## MoLiP₂O₈ [P2₁/c, no. 14]
PBE results
calculated band gap: 0.2 eV

## Mn2Fe3 [Fmmm], -1.2% biaxial strain in the (001) plane
PBEsol results
calculated band gap: 0.0 eV

## Ga7BAs8 [Pm]
HSE06@PBE results
calculated band gap: 1.1 eV

## BiSi₂NbO₈ [I-4m2, no. 119]
PBE results
calculated band gap: 1.1 eV

## NbTaLi₂O₆ [R3, no. 146], -3% axial strain in the [0001] direction
HSE06@PBE results
calculated band gap: 5.5 eV

## TiO₂ [Fd-3m, no. 227], (110) biaxial strain, ε_∥ = -2.25%, ε_⊥ = 0
PBE0 results
calculated band gap: 5.9 eV
observed: unstrained TiO2 (anatase, I41/amd): band gap = 3.2 eV (bulk)

## M'-type TaYO₄, (100) biaxial strain, ε_∥ = +3%, ε_⊥ = 0
PBEsol results
calculated band gap: 4.0 eV
observed: TaYO4 (P2/c): optical gap = 5.1 eV (at an unstated temperature, from absorption and luminescence, on a powder)

## ZrSiC₂ [P3m1, no. 156], (0001)-plane biaxial strain: -1%
PBE results
calculated band gap: 0.7 eV

## Zn8S3Se5 [R3m]
PBEsol results
calculated band gap: 1.3 eV

## ordered AlP₀.₅As₀.₅ [P-4m2, no. 115], -1% axial strain in the [110] direction
PBE results
calculated band gap: 1.4 eV

## SnGeSb₄Te₈ [P2/m, no. 10], uniaxially strained by +1.5% along [100], zero transverse strain
HSE06@PBE results
calculated band gap: 0.3 eV

## SnHf₃O₈ [P-4m2, no. 115]
PBE results
calculated band gap: 2.7 eV